DFT-r2SCAN predicts that WMo8 in I4/mmm has a mean atomic volume of 16 Å3/atom.
EAM (force field) gives the Co-Pt-Al compound Co₃PtAl₂ in #8 (remark: doubtful: it relaxed to a cell whose proportions differ from the given one's by over 8%) a mean atomic volume of 13 Å3/atom.
Experiment gives PbSnO3 (Fd-3m) a volume of 15.39 Å³/atom (diffraction). DFT-r2SCAN predicts that the lead tin oxide PbSnO₃ in #148 has a mean atomic volume of 17 Å3/atom.
MACE-MPA-0 (machine-learned potential) predicts that the strontium copper oxide Sr₂Cu₃O₅ in #65 (+2% (010) biaxial strain) has a mean atomic volume of 14 Å3/atom.
DFT-PBEsol gives Al₆GaP₄As₃ in #160 a mean atomic volume of 21 Å3/atom.
In experiments on ScSb (Fm-3m), the volume is 25.14 Å³/atom (diffraction). r²SCAN+D3(BJ)-ATM+SOC gives the scandium antimonide ScSb in #194 (initial structure: wurtzite) a mean atomic volume of 31 Å3/atom.
BEEF-vdW gives the Rh-Ni-Cu-Al compound Rh₃Ni₃Cu₂Al₈ in #123 a mean atomic volume of 13 Å3/atom.
DFT-PBEsol gives the Mo-Mn-Pd compound MoMn₃Pd₁₂ in #123 (pressure: 1.5 GPa) a mean atomic volume of 14 Å3/atom.
DFT-PBEsol predicts that ordered Hf₀.₅Zr₀.₅SiAs in #99 has a mean atomic volume of 17 Å3/atom.
r²SCAN+D3(BJ) gives CS₂ in #64 (pressure: 1 GPa) a mean atomic volume of 23 Å3/atom.
In experiments on PbCsF3 (Pm-3m), the volume is 22.12 Å³/atom (diffraction). DFT (LDA) predicts that cubic PbCsF₃ has a mean atomic volume of 21 Å3/atom.
DFT-r2SCAN gives Cr3Rh13 in Amm2 (remark: doubtful) a mean atomic volume of 14 Å3/atom.